Crystal	Space group	Case	Functional	Remark	Result	measured
GaBiO4	P3121	-	PBE	doubtful	directional harmonic mean hole mass ⟨1/m$_{h}$*⟩⁻¹ 5.138 m_e	-
TaVC$_{2}$	No. 123	-	r²SCAN	-	bulk modulus B 322 GPa	-
V2TaNbC4	C2/m	-	r²SCAN	doubtful: it includes the strain energy of another functional's geometry	formation enthalpy -0.61 eV/atom	-
Zr$_{8}$Mo$_{4}$CN$_{3}$	No. 164	at 4 GPa	PBEsol	-	V/N 15.3 Å³ per atom	-
LiCl	No. 186	under uniaxial strain of +0.8% in the [0001] direction	PBE	-	calculated E$_{g}$ (direct) 5.964 eV	unstrained LiCl (rock-salt, Fm-3m): band gap 9.5 eV (approximate)
monoclinic Cl2Sb2ScTa	P2/m	-	LDA	-	mean density of states in a window of roughly ±0.2 eV centred on E$_{F}$ 0.523 states/eV per atom	-
Pt$_{6}$CoSi	No. 123	at 1.5 GPa	PBEsol	-	mean density of states in a window of roughly ±0.2 eV centred on E$_{F}$ 1.094 states/eV per atom; spin polarization P close to the Fermi level -37.93 %; maximum local spin moment 2.129 μB	-
WS$_{2}$	No. 194	ε$_{biax}$ = +1.2% in the (0001) plane	LDA	-	ΔE vs. the undeformed cell 4.660 meV/atom; avg. in-plane stress (+ = tension) 3.594 GPa	-
B2 W$_{0.5}$Mo$_{0.5}$	No. 221	-	revTPSS	doubtful	avg. Fermi velocity v$_{F}$ 5.867 10⁵ m/s	-
SiGe	R-3m	-1.5% biaxial strain in the (11-20) plane, other dimensions held	PBEsol	-	ΔE vs. the undeformed cell 6.500 meV/atom; avg. in-plane stress (+ = tension) -3.252 GPa	-
In4SeS3	P-3m1	+1% biaxial strain in the (0001) plane	PET-OMAD-S+D3(BJ) (machine-learned potential)	-	V/N 25.7 Å³ per atom	-
C15 ZrZn2	Fd-3m	-	MACE-MPA-0 (machine-learned potential)	-	lowest ω$_{opt}$(Γ) (< 0 if imaginary) 92.84 cm-1	-
NbWO4	Cmmm	-1.6% uniaxial strain along [100]	PBEsol	-	V/N 11.2 Å³ per atom	-
Al12P6BiSb4As	Cm	-	PBEsol	doubtful	average electron effective mass 0.33 m_e	-
ordered NbS$_{0.5}$Se$_{1.5}$	No. 187	+1.5% biaxial (0001) strain at constant perpendicular cell length	GFN1-xTB (tight binding)	-	calculated electronic band gap 0.00 eV	-
ScGaO$_{3}$	No. 12	-	HSE06	-	calculated electronic band gap 5.80 eV	-
Re3Cr3Pt2	Amm2	-	PBEsol	-	formation enthalpy -0.12 eV/atom	-
HfSn$_{2}$S$_{6}$	No. 12	-	rev-vdW-DF2	-	V/N 23.0 Å³ per atom	-
Mo2ReS3Se3	-	sheet, +1.5% biaxial strain in its plane	PET-MAD-S 1.6 (machine-learned potential)	-	ΔE vs. the undeformed cell 6.045 meV/atom; mean in-plane 2D stress (positive = tensile) 2.031 N/m	-
Ti$_{3}$Al$_{5}$	No. 47	ε$_{biax}$ = -1.5% in the (001) plane	r²SCAN	-	longest center-to-vertex distance in the Ti coordination polyhedron 2.933 Å; ε$_{zz}$ (z normal to the (001) plane) 1.012 %	-
ordered Ta$_{0.2}$Nb$_{0.8}$P	No. 187	+2% biaxial (0001) strain at constant perpendicular cell length	PBEsol	-	ΔE vs. the undeformed cell 14.29 meV/atom; avg. in-plane stress (+ = tension) 7.273 GPa	-
PbSnO$_{2}$	-	freestanding sheet, in-plane ε$_{xx}$ = ε$_{yy}$ = +0.8%	LDA	-	average electron effective mass 0.56 m_e	-
ScN	No. 194	-	PET-MAD-S 1.6 (machine-learned potential)	-	V/N 13.3 Å³ per atom	ScN (Fm-3m): volume 11.46 Å³/atom (diffraction)
Cs<sub>2</sub>LaTe<sub>6</sub>YZn<sub>2</sub>	C2/m, #12	ε_[001] = +1%, uniaxial	PET-OMat-S (machine-learned potential)	-	ΔE vs. the undeformed cell 0.528 meV/atom; uniaxial tensile stress (negative in compression) 0.432 GPa	-